compound	symmetry	system	expt.	functional	remark	volume [Å³/atom]
SrSm2MnO5	P4/mbm	-	-	PBE+U	-	14.1
CaPbZrTiO6	Pm	-	-	MACE-MPA-0 (machine-learned potential)	doubtful: it relaxed to a cell whose proportions differ from the given one's by over 8%	14.7
Ca4Bi2O	I4/mmm	-	-	DFT (PBEsol)	-	25.8
tetragonal lanthanum tantalate	P-4m2	-	LaTaO4 (Cmc21): volume = 13.61 Å³/atom (diffraction)	DFT (PBE)	-	12.8
rhombohedral nickel oxide	R-3m	-2% uniaxial strain along [11-20]	unstrained NiO (Fm-3m): volume = 9.11 Å³/atom (diffraction)	rigid-ion Morse (force field)	-	9.1
WMo3S6Se2	Cm	at 6 GPa	-	DFT-LDA	-	16.4
tetragonal KInClBr	P4mm	-	-	MACE-MPA-0 (machine-learned potential)	-	30.9
monoclinic scandium tantalum niobium oxide (Sc2TaNbO8)	C2	-	-	DFT (PBEsol)	-	10.9
hexagonal niobium tin sulfide (NbSnS4)	P-6m2	-	-	r2SCAN+rVV10	-	21.2
hexagonal magnesium zinc oxide (Mg5ZnO6)	P-6m2	-	-	rigid-ion Morse (force field)	-	11.2
Cs2MgH2F2	I4/mmm	-	-	DFT-LDA	-	17.6
orthorhombic potassium thorium copper sulfide (KThCuS3)	Cmcm	-	-	DFT (PBEsol)	-	24.3